Calculated properties

- La2CH2 (I-4m2): SevenNet-l3i5+D3(BJ) (machine-learned potential) average volume per atom 26.3 Å³ per atom
- CuAu-ordered AlInAs2 (P-4m2), under uniaxial strain of +1.6% in the [110] direction: PET-OMAD-S (machine-learned potential) average volume per atom 25.5 Å³ per atom
- LaPbAlNbO6 (F-43m), at 10 GPa: DFT-r2SCAN average volume per atom 11.5 Å³ per atom
- Li8HfO6 (R-3), at 2.5 GPa: DFT-r2SCAN average volume per atom 8.5 Å³ per atom
- SiO2 (P6222), under uniaxial strain of +1.5% in the [1-100] direction: BKS (force field) average volume per atom 13.9 Å³ per atom [observed: unstrained SiO2 (P6222): volume = 13.23 Å³/atom (diffraction)]
- BaCaTiO4 (I4mm): PBE+U average volume per atom 14.4 Å³ per atom
- Fe2CoPd (P4/mmm), under uniaxial strain of -1.2% in the [001] direction: SevenNet-l3i5 (machine-learned potential) (remark: doubtful: it relaxed to a cell whose proportions differ from the given one's by over 8%) average volume per atom 12.7 Å³ per atom
- WMo2 (Fmmm): DFT-PBEsol average volume per atom 15.4 Å³ per atom
- Rb2NaBiCl6 (P4/mmm): DFT-PBE average volume per atom 34.0 Å³ per atom
- CrIr3 (Pm-3m): MS2 average volume per atom 13.5 Å³ per atom
- Pd2GeSi (Pmn21), under uniaxial strain of +1% in the [010] direction: DFT-PBE average volume per atom 15.9 Å³ per atom
- Sb4S3Te3 (C2/m), (001)-plane biaxial strain: +1%: PET-OMat-S+D3(BJ) (machine-learned potential) average volume per atom 28.7 Å³ per atom
- ZnSnBi2 (R3m): PET-MAD-S 1.6 (machine-learned potential) average volume per atom 34.6 Å³ per atom
- NbN (Fm-3m): revPBE (remark: doubtful: the cell's symmetry or starting geometry may have kept it from a lower structure) average volume per atom 10.9 Å³ per atom [observed: volume = 10.47 Å³/atom (diffraction)]
- NaCl-type KI: DFT-PBEsol average volume per atom 43.1 Å³ per atom [observed: volume = 43.78 Å³/atom (diffraction)]
- VMoSe4 (P21/m): PBE+D3(BJ) average volume per atom 19.8 Å³ per atom
- Hf3Zr2TiN6 (C2/m), under uniaxial strain of +1.2% in the [001] direction: DFT-r2SCAN average volume per atom 11.5 Å³ per atom
- Ga5AlPAs5 (Pm): PET-OMat-S (machine-learned potential) average volume per atom 23.3 Å³ per atom
- HfReS2Se2 (P-6m2), (0001)-plane biaxial strain: -1.2%: PBE+D3(BJ) average volume per atom 20.1 Å³ per atom
- Sc2GeSi (Amm2), (001)-plane biaxial strain: +1%: DFT-PBEsol average volume per atom 18.4 Å³ per atom
- YLuO3 (P3m1): DFT-PBEsol average volume per atom 12.9 Å³ per atom
- L12 ScGa3: DFT-r2SCAN average volume per atom 16.9 Å³ per atom [observed: volume = 17.17 Å³/atom (diffraction)]
- Sc2PCl3 (P4/mmm): MACE-MPA-0 (machine-learned potential) average volume per atom 23.3 Å³ per atom
- Hf2ZrTiS8 (P2/m), (001)-plane biaxial strain: -1%: PBE+D3(BJ) average volume per atom 20.4 Å³ per atom